Simulation summary

K8Mg7RuF24 (potassium magnesium ruthenium fluoride) (Pm-3m) | r2SCAN+rVV10 | heat of formation: -3.45 eV per atom
scandium(III) telluride (Sc2Te3) (Immm) | r2SCAN+rVV10 | atomic volume: 30.0 A^3/atom; vs lab value: Sc2Te3 (Fddd): volume 29.41 Å³/atom (298 K, diffraction)
Zn2Ti3O8 (zinc titanium oxide) (P21/c) | r²SCAN | net magnetic moment μ: 0.00 μ_B/atom
Mg5O4Te (C2), (150) surface plane | r²SCAN | surface energy σ: 0.32 J m⁻²
rhodium monoboride (RhB) (P-6m2), H_i center | r²SCAN | single-atom hydrogen binding energy in the host: -1.21 eV | V(host + one H atom) − V(host): 3.3 Å^3 | change in the cell's net magnetic moment due to a single hydrogen interstitial: 0.00 Bohr magnetons
Ti4NbN5 (C2/m) | r²SCAN | heat of formation: -1.79 eV per atom
strontium orthovanadate (Sr3V2O8) (R-3) | r²SCAN | net magnetic moment μ: 0.00 μ_B/atom
TiRe3N6 (titanium rhenium nitride) (P63/mcm) | r²SCAN | elastic shear modulus: 142 GPa | Young modulus: 355 GPa
Ti7Ni3Pt6N3 (titanium nickel platinum nitride) (Pm-3m) | GGA-PBEsol | crystal density: 11.99 g/cm^3 | electronic density of states at the Fermi level N(E_F): 0.70 per eV per atom
Sr8Fe8O23 (strontium iron oxide) (I4/mmm) | r²SCAN | heat of formation: -2.31 eV per atom
CsDyZnSe3 (Cmcm) | DD-r2SCANH (remark: 4f levels left out) | bandgap difference (lowest direct − fundamental, DD-r2SCANH): 0.09 eV
intermetallic RhIr4 (I4/m) | r²SCAN | heat of formation: -0.02 eV per atom
TlInTeO6 (P-421m) | r2SCAN+rVV10 | heat of formation: -1.30 eV per atom
CaSnF6 (P42/m) | r²SCAN | average electron effective mass: 0.73 mₑ
NdY2Ta3O12 (neodymium yttrium tantalum oxide) (C2/c) | HSE (remark: 4f levels left out) | theoretical bandgap energy: 5.68 eV
scandium disilicide (ScSi2) (Cmcm) | r²SCAN | incompressibility: 94 GPa